Calculated properties

In₅GaP₆ [#21], neutral P monovacancy (V_P) (next to 1 Ga and 3 In), 24-atom host supercell by r²SCAN → theoretical widest gap in the density of states around EF 0.373 eV, theoretical energy gap between occupied and unoccupied states 0.000 eV
Rh₃Cu₄ [#139] by PBEsol → N(E) within ~0.4 eV of EF 0.986 states/eV per atom
Ba₄SnGe₃O₁₂ [#1] by SevenNet-0+D3(BJ) (machine-learned potential) → Hill-averaged shear modulus GH 20.99 GPa, Young's modulus (Voigt–Reuss–Hill average) 55.21 GPa, Γ-point frequency of the computational cell's topmost phonon branch 745.3 cm^-1, excess enthalpy over a mechanical mixture of P212121 BaGeO₃ and P212121 BaSnO₃ 13.79 meV/atom, Poisson's ratio (Voigt–Reuss–Hill average) 0.315, longitudinal wave speed cL in a polycrystal 3.913 km s⁻¹
YPd₃Au₄ [#71] by GAM (remark: doubtful: it includes the strain energy of another functional's geometry) → formation energy per atom -0.37 eV atom⁻¹
ordered W₁.₅Mo₁.₅Pt [#115], neutral Pt monovacancy (V_Pt) (next to 4 Mo and 8 W), 32-atom simulation cell, with respect to the elemental phases by MS1 (remark: doubtful: it includes the strain energy of another functional's geometry) → formation energy E_f 4.79 eV
Ca₂Pt₇GaSi₃ [#119], neutral Pt monovacancy (V_Pt) (site 2 of 4), 26-atom simulation cell, with respect to the elemental phases by PBEsol → formation energy E_f 2.40 eV
CsBeBr₃ [#12], Se incorporated on the Br sublattice (Se_Br) (5-fold site), on 1 of 24 sublattice sites by DD-RSH-CAM → theoretical energy gap between occupied and unoccupied states 3.927 eV, net spin magnetic moment per cell 1 μB, largest on-site spin moment 0.556 μB
chalcopyrite magnesium silicon phosphide by r²SCAN → unit cell dimension a 5.713 Å, cell length c 10.18 Å; vs experiment: a = 5.72, c = 10.11 Å